Within HSE06@PBE, BaMgOS [R3m] is found to have a calculated direct gap E$_g$,dir of 3.714 eV.

Within HSE03, GeSn$_3$O$_4$ [Cm] is found to have a calculated direct gap E$_g$,dir of 2.424 eV.

Within DFT-PBEsol, Cu$_2$InAlO$_4$ [R$\bar{3}$m] (+2% strain applied along the [0001] axis) is found to have a calculated direct gap E$_g$,dir of 1.215 eV.

TaNbO$_5$ [P2/m] (-1% (100) biaxial strain) was studied in DFT-PBEsol, where its calculated direct gap E$_g$,dir equals 1.877 eV.

Within DFT-PBEsol, HfWO$_5$ [I4mm] (constrained to the TiWO$_5$ lattice) is found to have a calculated direct gap E$_g$,dir of 1.636 eV.

Within GW (G0W0@PBE), LiInO2 [P63/mmc] is found to have a calculated direct gap E$_g$,dir of 3.405 eV.

Experiment gives MgO (rocksalt, Fm-3m) a band gap of 7.5 eV (approximate value). B3 MgO was studied in rSCAN, where its calculated direct gap E$_g$,dir equals 4.356 eV.

Experimentally, Al0.5In0.5N (alloy, wurtzite, P63mc) has an optical gap of 2.56 eV (film, sputtered on sapphire, degenerate n-type 10^20-10^21 cm-3, Burstein-Moss shifted). Within DFT-r2SCAN, InAlN$_2$ [Cm] is found to have a calculated direct gap E$_g$,dir of 1.639 eV.

Within DFT-HSE06, WMoS$_3$Te [P3m1] is found to have a calculated direct gap E$_g$,dir of 1.180 eV.

Within DFT-PBEsol, Ga4P3As [Amm2] (+2.25% uniaxial strain along [100]) is found to have a calculated direct gap E$_g$,dir of 1.097 eV.

YPb$_2$TaO$_6$ [Amm2] (+4.5% strain applied along the [010] axis) was studied in DFT-PBEsol, where its calculated direct gap E$_g$,dir equals 2.826 eV.

In experiments on unstrained TaNO (P21/c), the smallest direct gap is 2.67 eV (powder, optical). beta-TaNO [P2$_1$/c] (-3.6% strain applied along the [001] axis) was studied in GLLB-SC, where its calculated direct gap E$_g$,dir equals 3.386 eV.

In experiments on ScNbO4 (P2/c), the optical gap is 4.8 eV (from a fit with excitons, not a Tauc plot, at room temperature, by diffuse reflectance, on a powder). Within DFT-HSE06, ScNbO4 [Pmn21] is found to have a calculated direct gap E$_g$,dir of 3.902 eV.

Within DFT (LDA), W$_2$SSe$_3$ [P3m1] is found to have a calculated direct gap E$_g$,dir of 1.247 eV.

An ultrathin sheet of PbSnO$_2$ was studied in DFT-HSE06, where its calculated direct gap E$_g$,dir equals 3.423 eV.

ZrSnSe$_4$ [I$\bar{4}$] (+3% (110) biaxial strain) was studied in HSE06@PBE, where its calculated direct gap E$_g$,dir equals 1.713 eV.

Within DFT-PBEsol, SnSiO$_4$ [R$\bar{3}$m] (constrained to the GeSiO$_4$ lattice) is found to have a calculated direct gap E$_g$,dir of 4.458 eV.

Within HSE06@PBE, Ba$_2$LaTaO$_6$ [R$\bar{3}$] is found to have a calculated direct gap E$_g$,dir of 5.527 eV.

Pb$_2$SnSe$_2$Te [Imm2] was studied in DFT-PBEsol (remark: doubtful: the gap is so narrow that the bands may be crossed or inverted), where its calculated direct gap E$_g$,dir equals 0.037 eV.

Na$_4$SSe [P4/mmm] (+2% biaxial (001) strain at constant perpendicular cell length) was studied in PBE0@PBE, where its calculated direct gap E$_g$,dir equals 3.769 eV.

When LaNbO4 (C2/c) is measured, the optical gap is 4.35 eV (from a fit that allows for excitons, at an unstated temperature, by diffuse reflectance, on a powder). LaNbO4 [P-4m2] was studied in DFT-r2SCAN, where its calculated direct gap E$_g$,dir equals 2.395 eV.

YSc$_3$Ga$_3$N$_7$ [R3m] (constrained to the YSc$_3$In$_3$N$_7$ lattice) was studied in DFT-PBEsol, where its calculated direct gap E$_g$,dir equals 1.315 eV.

Na$_5$InSe$_2$S$_2$ [P2$_1$] (under uniaxial strain of +1% in the [001] direction, other dimensions fixed) was studied in PBE0@PBE, where its calculated direct gap E$_g$,dir equals 3.340 eV.

CsBa2PI2 [P-6m2] (on the lattice of CsBa2PBr2) was studied in GW (G0W0@LDA), where its calculated direct gap E$_g$,dir equals 2.369 eV.

Within DFT (LDA), Ga$_2$Al$_2$Se$_3$S [P3m1] (at 1.5 GPa) is found to have a calculated direct gap E$_g$,dir of 1.542 eV.

Within DFT (LDA), MoSSe [P$\bar{6}$m2] (+2% biaxial (0001) strain at constant perpendicular cell length) is found to have a calculated direct gap E$_g$,dir of 0.718 eV.

S [P3221] (at 1 GPa) was studied in DFT (LDA), where its calculated direct gap E$_g$,dir equals 1.520 eV.

zincblende SnC was studied in PBE0@PBE, where its calculated direct gap E$_g$,dir equals 1.845 eV.

When unstrained SrTiO3 (perovskite, Pm-3m) is measured, the smallest direct gap is 3.75 eV (ellipsometry). Within GW (G0W0@PBE), cubic SrTiO$_3$ [Pm$\bar{3}$m] (+2.4% strain applied along the [111] axis) is found to have a calculated direct gap E$_g$,dir of 3.511 eV.

As measured, unstrained SiC (cubic, F-43m) has a smallest direct gap of 6.0 eV (300 K). 4H-SiC (+1% strain applied along the [11$\bar{2}$0] axis) was studied in DFT-PBEsol, where its calculated direct gap E$_g$,dir equals 3.221 eV.

Within DFT-PBEsol, Bi2O2Se [I4/mmm] is found to have a calculated direct gap E$_g$,dir of 1.253 eV.

Within vdW-DF-C09, trigonal PbZnSb₄O₁₂ [P-31m] is found to have a calculated direct gap E$_g$,dir of 2.137 eV.